Q: What does r2SCAN+rVV10 give for orthorhombic P$_{10}$Sr$_{11}$ in Immm?
A: The volume per atom is 26.4 Å^3/atom.

Task: estimate the r2SCAN+rVV10 result for monoclinic C$_{14}$H$_{4}$Cl$_{2}$N$_{2}$O$_{6}$ in P2$_{1}$/c.
Answer: volume per atom 11.5 Å^3/atom

Q: What does r2SCAN give for BaPb(BO3)2 in R-3?
A: The volume per atom is 13.7 Å^3/atom.

Q: What does r2SCAN+rVV10 give for Cs11Tl6Cl29 in C2/m?
A: The volume per atom is 31.3 Å^3/atom.
Measurements on it find a volume of 32.17 Å³/atom (diffraction).

Q: What does r2SCAN+rVV10 give for BaAl2Te4 in Cccm?
A: The volume per atom is 35.2 Å^3/atom.
In the lab, BaAl2Te4 (P4/nbm) shows a volume of 34.77 Å³/atom (diffraction).

Task: estimate the r2SCAN result for Y8C3O2 in C2/m.
Answer: volume per atom 19.8 Å^3/atom

Q: What does r2SCAN+U+rVV10 give for trigonal Cl$_{6}$KNiRu in P312?
A: The volume per atom is 25.2 Å^3/atom.

Task: estimate the r2SCAN result for monoclinic Ba$_{3}$Mg$_{2}$Zn$_{4}$ in C2/m.
Answer: volume per atom 30.9 Å^3/atom

Task: estimate the r2SCAN+rVV10 result for hexagonal CaSe$_{2}$Sr in P6$_{3}$/mmc.
Answer: volume per atom 28.1 Å^3/atom

Q: What does r2SCAN give for hexagonal BCoNb in P$\bar{6}$2m?
A: The volume per atom is 11.0 Å^3/atom.

Q: What does r2SCAN give for monoclinic FeGa$_{2}$Pd$_{8}$ in C2/m?
A: The volume per atom is 14.6 Å^3/atom.

Q: What does r2SCAN give for CaAlGe in P-6m2?
A: The volume per atom is 22.8 Å^3/atom.